First-principles data

Crystal & Symmetry & Method & Volume [Å³ per atom] & measured \\
\hline
iodine(V) oxide & Fdd2 & r²SCAN+rVV10 & 15.6 & - \\
NaTeO2Cl & P21/m & DFT-HSE06 & 18.6 & - \\
POBr3 & Pnma & r²SCAN+D4 & 29.5 & volume = 29.13 Å³/atom (diffraction) \\
Ba2NiOsO6 & Fm-3m & DFT-r2SCAN & 13.0 & Ba2NiOsO6 (P-3m1): volume = 13.36 Å³/atom (diffraction) \\
Mn4Se5 & C2/m & DFT-r2SCAN & 21.1 & - \\
CdVF6 & R-3 & r²SCAN+U & 13.7 & - \\
K3MnCl5 & P63/mcm & r²SCAN+rVV10 & 25.4 & - \\
lithium aluminum selenide & Pna2_1 & r²SCAN+rVV10 & 22.9 & - \\
Pt3Au2Ga6Al4 & Immm & DFT-r2SCAN & 17.8 & - \\
potassium hexafluoromanganate & P-3m1 & DFT-r2SCAN & 13.9 & - \\
CoUO3 & Pnma & r²SCAN+U & 11.9 & - \\
Ac2SiI2 & R-3m & r²SCAN+D4 & 41.1 & - \\
Zr3Ti2As3 & P6_3/mcm & DFT-r2SCAN & 17.9 & - \\
CuCo3Se4 & I-42m & DFT-r2SCAN & 20.6 & - \\
YCu3S3 & R-3 & r²SCAN+D4 & 17.2 & - \\
LiZn2AlS4 & I-4 & DFT-r2SCAN & 19.5 & - \\